Compound; Symmetry; Case; Method; Remark; Result; measured
InCdS2Br; #12; -; PBE; -; volume 25.3 Å3/atom; -
Ga3Al2N5; I-4m2; -; WC; -; orientationally averaged effective hole mass (harmonic average) 0.518 m₀; -
zincblende HgSe; -; -; Stillinger-Weber (force field); -; volume 28.1 Å3/atom; volume = 28.15 Å³/atom (diffraction)
anti-CdCl2-type Cs2O; #166; +2.4% (0001) biaxial strain; r2SCAN+D3(BJ); -; "frequency of the lowest Γ-point optical mode (negative values denote imaginary frequencies) 54.25 1/cm; mean electronic dielectric constant ε∞ 3.983; orientationally averaged refractive index in the long-wavelength limit 1.996"; -
GaBAs2; #160; +2% equibiaxial strain in (10-10), other strain components zero; PBEsol; -; frequency of the lowest Γ-point optical mode (negative values denote imaginary frequencies) 82.07 1/cm; -
ordered Rb0.5Na0.5PbCl3; #123; under 6 GPa; PBE+D3; -; volume 30.1 Å3/atom; -
Fe2AsBr; #187; ferromagnetically ordered; PBEsol; -; "density of electronic states g(E) within roughly 0.4 eV on either side of the Fermi level 1.005 states/eV per atom; spin polarization near the Fermi level -45.72 %; max. atomic spin moment ms 1.872 μ_B"; -
TaGe; #216; under 4 GPa; vdW-DF-cx; -; volume 23.3 Å3/atom; -
WHfN2; #123; -; PBE; -; "density of electronic states g(E) within roughly 0.2 eV on either side of the Fermi level 0.528 states/eV per atom; average Fermi velocity 5.877 10⁵ m/s"; -
MnS; #166; +2.4% (0001) biaxial strain; LDA; -; magnetic moment 0.00 μB per atom; -
ZrCo2Si2; #139; -1% (110) biaxial strain; r²SCAN; -; volume 13.1 Å3/atom; -
Zn3As2O8; C2/c; -; PBE; -; ΔEf -1.30 eV atom⁻¹; -
K2SiO3; #15; -; PBE; -; ΔEf -2.12 eV atom⁻¹; K2SiO3 (phase not stated): formation enthalpy = -1548.1 kJ/mol (single crystal, 298.15 K, HF solution calorimetry)
Ga3Al2As4Sb; R3m; +1.6% biaxial strain in the (0001) plane; GFN1-xTB (tight binding); -; volume 24.5 Å3/atom; -
ordered ScGa0.5Al0.5O3; #187; -; r²SCAN; -; theoretical bandgap energy 3.79 eV; -
ordered Na0.25Li1.75O; #166; -; PBE0@PBE; -; theoretical bandgap energy 4.38 eV; -
rutile TiO2; #136; -; PBEsol; doubtful; frequency of the lowest Γ-point optical mode (negative values denote imaginary frequencies) 83.08 1/cm; -
Al2B3N4Sb; #8; under 4.5 GPa; rev-vdW-DF2; -; "calculated density 3.904 g cm⁻³; mean nearest-neighbor separation 1.600 angstrom; avg. NN distance at the Sb site (2 neighbors) 2.464 angstrom"; -
SnP3; #166; under 2 GPa; PET-MAD-S 1.6 (machine-learned potential); -; frequency of the lowest Γ-point optical mode (negative values denote imaginary frequencies) 78.14 1/cm; -
VTa3C4; #221; keeping the Hf3VC4 lattice; PBEsol; doubtful; bulk modulus 226 GPa; -
PbBaAsI; #25; -; TPSS; -; volume 51.5 Å3/atom; -
InGa2AlSb4; Cm; -; PBE; without LO-TO splitting; ω_max(Γ) 301 1/cm; -
GeSi11C2; R3m; -; PBEsol; -; volume 17.3 Å3/atom; -
ordered Ba0.5Ca0.5Ga2O4; #44; -; PBEsol; -; volume 13.8 Å3/atom; volume = 14.01 Å³/atom (293 K, diffraction)
InB3P4; P-43m; -; GFN1-xTB (tight binding); without LO-TO splitting; ω_max(Γ) 614 1/cm; -
Cu2Mn6CO; #123; -; PBE; doubtful; ΔEf -0.06 eV atom⁻¹; -
Al4GaYN6; #8; +1% (001) biaxial strain; rev-vdW-DF2; -; theoretical direct band gap 2.811 eV; -
ordered CsBr0.5I0.5; #123; -; LDA; -; volume 37.7 Å3/atom; -
ordered Mg0.2Cd0.2Hg0.6Se; #44; -; PBEsol; -; "modulus of rigidity (Hill average) 14.36 GPa; E_Hill 39.35 GPa; polycrystalline Poisson's ratio ν (Hill average) 0.370; longitudinal sound velocity vl (polycrystalline) 3.224 km s⁻¹; vt (polycrystal) 1.465 km s⁻¹; θD from the mean sound velocity 161.7 K"; -
Pr2Co4Ni3B3; P6/mmm; -; PBE; -; ΔEf -0.28 eV atom⁻¹; -
Ni3Co3Cu2; #166; -; PET-OMat-S (machine-learned potential); -; volume 11.1 Å3/atom; -
Pd3ZrSi3Ge; #6; -; PW91; doubtful: it includes the strain energy of another functional's geometry; ΔEf -0.41 eV atom⁻¹; -